Simulation summary

At the PBEsol level, AlLaNi in P-62m shows a DOS within ~0.2 eV of EF of 0.755 states/eV per atom. According to rVV10, delta-MoN in P63mc has a DOS within ~0.4 eV of EF of 0.402 states/eV per atom. At the LDA level, CoRu3Si4 in Pm (at 6 GPa) shows a net spin moment of 0.02 Bohr magnetons per atom. At the PBEsol level, Ta7W in P2/m shows an average of the 8 shortest interatomic distances from the Ta site of 2.829 angstrom. At the PBEsol level, NW in P63mc (+1.5% biaxial strain in the (0001) plane) shows an atomic volume of 11.8 Å^3/atom. Experimentally, unstrained NW (P-6m2) has a volume of 10.23 Å³/atom (diffraction). According to PBE, K2NbO6Ta in Fm-3m (remark: doubtful: it includes the strain energy of another functional's geometry) has an energy per atom referenced to the Pm structure of 4.28 meV per atom. At the PBE+D3(BJ) level, B2Br8Mg in P-3m1 shows an E_f of -0.76 eV per atom. At the PBEsol level, ordered Sc0.125Al0.875N in Cm shows an atomic volume of 10.9 Å^3/atom. According to AM05, AgPtRu2 in P3m1 (at 4 GPa) has a DOS within ~0.4 eV of EF of 0.693 states/eV per atom. According to PBE, Li2FeTe2 in P-4m2 (spins alternating (110) planes) has an atomic volume of 25.4 Å^3/atom. According to rev-vdW-DF2, CuFeI4 in Cm (-1.5% biaxial strain in the (001) plane) has a longest I bond length in the first coordination shell of 2.830 angstrom and a strain perpendicular to the (001) plane of 1.105 %. According to r2SCAN, ScIn3B3 in R3m (+3% biaxial strain in the (0001) plane) has a DOS within ~0.2 eV of EF of 0.346 states/eV per atom.